formula & symmetry & measured & functional & bulk modulus K [GPa] \\
\hline
Th₂Zn₂In & Cmmm & - & DFT-r2SCAN & 78 \\
NbMn₃Pd₁₂ & P4/mmm & - & DFT-r2SCAN & 167 \\
Y₆InSi₂ & Immm & - & DFT-r2SCAN & 62 \\
Zr₃Ge₂ & P4/mbm & - & DFT-r2SCAN & 131 \\
SrBi₂O(BO₃)₂ & P6₃/m & - & DFT-r2SCAN & 73 \\
BaRhBi & Pnma & - & DFT-r2SCAN & 59 \\
Y₃SbO₆ & R-3 & - & DFT-r2SCAN & 143 \\
Ni₅Be₄Zn & P4/mmm & - & DFT-r2SCAN & 191 \\
X2-yttrium orthosilicate & - & bulk modulus 108 GPa (polycrystal, impulse excitation) & DFT-r2SCAN & 99 \\
ScRuAl & P-6m2 & - & DFT-r2SCAN & 126 \\
Ag₂CdSnSeS₃ & Cm & - & r2SCAN+rVV10 & 57 \\
W₂₄Mo₇Sn & Fm-3m & - & DFT-PBEsol & 307 \\
Eu₃Tl₂ & C2/c & - & r2SCAN+rVV10 & 32 \\
Mg₂Hg & Pnma & - & DFT-r2SCAN & 52 \\
Rh2As & Fm-3m & - & DFT-r2SCAN & 211 \\
Hg2GeSiP4 & I-4 & - & DFT-r2SCAN & 80 \\
BeHgGe2As4 & I-4 & - & DFT-r2SCAN & 69 \\
ThRu₃Si₂ & P6/mmm & - & DFT-PBEsol & 212 \\
Fe₅Ga₃Sn₂ & Cmcm & - & DFT-r2SCAN & 96 \\
Cu₂AlBS₄ & I-4 & - & DFT-r2SCAN & 103 \\
Cu₂GaAlO₄ & P2/m & - & r2SCAN+rVV10 & 186 \\
Cu2ZnSiS4 & Pmn21 & - & r2SCAN+rVV10 & 90 \\
Ba₃Sn₂S₇ & P2₁/c & - & r2SCAN+rVV10 & 34 \\
Sc8Se3S4 & C2/m & - & r2SCAN+rVV10 & 91 \\